{"compound": "BaNi2P2O8", "space_group": "R-3", "system": "+1% biaxial strain in the (10-10) plane", "method": "r2SCAN meta-GGA", "calculated smallest direct gap [eV]": 3.130}
{"compound": "LaKO2", "space_group": "No. 194", "method": "DFT (PBE)", "calculated smallest direct gap [eV]": 1.371}
{"compound": "GaAl3P2As2", "space_group": "No. 6", "system": "uniaxially strained by +0.8% along [001]", "method": "HSE06@PBE", "calculated smallest direct gap [eV]": 2.017}
{"compound": "Ga4AlAs5", "space_group": "No. 119", "system": "with the lattice vectors of Ga4AlP5", "method": "rSCAN", "calculated smallest direct gap [eV]": 1.567, "experiment": "Al0.2Ga0.8As (alloy, F-43m): band gap 1.7 eV (film, host layers of quantum well solar cell)"}
{"compound": "Na6Cl5Br", "space_group": "No. 65", "system": "biaxial ε_∥ = -1.5%, (010) plane", "method": "PBE0@PBE", "calculated smallest direct gap [eV]": 6.896}
{"compound": "W3MoS8", "space_group": "Pmm2", "system": "-3.6% biaxial strain in the (010) plane, other dimensions held", "method": "GW (G0W0 from PBE)", "calculated smallest direct gap [eV]": 1.546, "experiment": "Mo0.25W0.75S2 (alloy, P63/mmc): band gap 2.27 eV (1 layer, 300 K, scanning tunnelling spectroscopy)"}
{"compound": "Ba2Sn", "space_group": "No. 62", "method": "RPBE", "calculated smallest direct gap [eV]": 0.284}
{"compound": "SnGeO4", "space_group": "No. 65", "method": "HSEsol", "calculated smallest direct gap [eV]": 2.795}
{"compound": "InAlO3", "space_group": "No. 161", "method": "DFT (PBEsol)", "calculated smallest direct gap [eV]": 2.395}
{"compound": "A-La2O3", "system": "biaxial ε_∥ = -0.75%, (10-10) plane", "method": "DFT (PBEsol)", "calculated smallest direct gap [eV]": 3.871, "experiment": "La2O3 (C-form, Ia-3): optical gap 5.6 eV (film, onset of strong absorption, UV absorption edge)"}
{"compound": "LaYO3", "space_group": "No. 8", "system": "biaxial ε_∥ = +2%, (001) plane", "method": "DFT (PBE)", "calculated smallest direct gap [eV]": 3.643}
{"compound": "Ga3PSb2", "space_group": "No. 44", "method": "DFT (PBEsol)", "remark": "doubtful: the gap is so narrow that the bands may be crossed or inverted", "calculated smallest direct gap [eV]": 0.119}
{"compound": "antifluorite Li2Te", "system": "at p = 1.5 GPa", "method": "HSE06@PBE", "calculated smallest direct gap [eV]": 4.156}
{"compound": "hexagonal GeSb4Te7", "method": "DFT-LDA", "remark": "doubtful: the gap is so narrow that the bands may be crossed or inverted", "calculated smallest direct gap [eV]": 0.101}
{"compound": "3C-SiC", "space_group": "F-43m", "system": "-1% biaxial strain in the (111) plane", "method": "RPBE", "calculated smallest direct gap [eV]": 4.563, "experiment": "unstrained SiC (3C, F-43m): smallest direct gap 6.0 eV (298 K)"}
{"compound": "GaSc5N6", "space_group": "No. 38", "method": "DFT-LDA", "calculated smallest direct gap [eV]": 1.456}
{"compound": "InGa2AlAs4", "space_group": "No. 160", "method": "r2SCAN meta-GGA", "calculated smallest direct gap [eV]": 0.250}
{"compound": "LiTaO3", "space_group": "No. 63", "system": "-3% biaxial strain parallel to (100), zero out-of-plane strain", "method": "r2SCAN meta-GGA", "calculated smallest direct gap [eV]": 4.271, "experiment": "unstrained LiTaO3 (R3c): smallest direct gap 4.9 eV (298 K)"}
{"compound": "B2AlP2As", "space_group": "No. 156", "method": "PBE0", "calculated smallest direct gap [eV]": 3.045}
{"compound": "HgMg2SeTe2", "space_group": "No. 44", "method": "HSE06@PBE", "calculated smallest direct gap [eV]": 1.774}
{"compound": "MgSn3O4", "space_group": "No. 25", "method": "HSEsol", "calculated smallest direct gap [eV]": 2.474}
{"compound": "CdZnO2", "space_group": "No. 156", "method": "r2SCAN meta-GGA", "calculated smallest direct gap [eV]": 0.437}
{"compound": "KMgSb", "space_group": "P4/nmm", "system": "-1% biaxial strain in the (001) plane", "method": "HSE06@PBE", "calculated smallest direct gap [eV]": 1.864}
{"compound": "RuFe3C4", "space_group": "No. 146", "system": "+1.12% shear, axes [11-20] and [1-100]", "method": "BLYP", "calculated smallest direct gap [eV]": 0.498}